First-principles data

Formula & Symmetry & Case & Functional & Remark & Result & measured \\
\hline
trigonal Eu1 Mg2 Sb2 & P3̄m1, #164 & - & PBE0 & - & a-axis lattice constant 4.707 angstrom; unit cell dimension c 7.779 angstrom & a = 4.686, c = 7.723 Å (trigonal CaAl2Si2-type, 300 K, powder XRD) \\
Ga2Sn2S5 & Pna21 & - & vdW-DF2 & - & enthalpy of formation -0.67 eV per atom & - \\
orthorhombic samarium orthochromite & Pnma & - & PBE+U & 4f levels left out & theoretical minimum vertical gap between the valence and conduction bands 2.74 eV & - \\
AlSb & F-43m & - & r2SCAN+rVV10, at 300 K with vibrations & - & mean atomic volume 29.4 Å³/atom & volume = 28.86 Å³/atom (diffraction) \\
cubic praseodymium hexaboride & Pm$\bar{3}$m & - & optB88-vdW & - & a-axis lattice constant 4.144 angstrom & a = 4.12 Å (D2_1 (CaB6 type)) \\
trigonal bismuth tellurium iodide & P3m1 & on the r2SCAN+rVV10 structure & DD-RSH-CAM with spin-orbit coupling & - & theoretical minimum vertical gap between the valence and conduction bands 0.63 eV & BiTeI (P-3m1): band gap = 0.38 eV \\
L12 Pt$_3$Er & - & - & vdW-DF-cx & - & a-axis lattice constant 4.048 angstrom & a = 4.05 Å (ordered Cu3Au type) \\
rutile tin(IV) oxide & P4$_2$/mnm & - & vdW-DF-cx & - & a-axis lattice constant 4.773 angstrom; unit cell dimension c 3.220 angstrom & a = 4.74 Å \\